Simulation summary

Crystal & System & Functional & Remark & Highest zone-center phonon [cm⁻¹] & lab value \\
\hline
orthorhombic black P & uniaxial [100] strain of -2.25%, laterally clamped & LDA & without LO-TO splitting & 482 & unstrained P (orthorhombic A17 black phosphorus, Cmce): highest zone-centre phonon 467 cm⁻¹ (Raman) \\